C6H13Cl2Fe2NO11 (Cc): theory against experiment

Volume: calculated: r²SCAN+U+rVV10 11.14 Å³/atom | experiment: 11.45 Å³/atom (100 K, diffraction)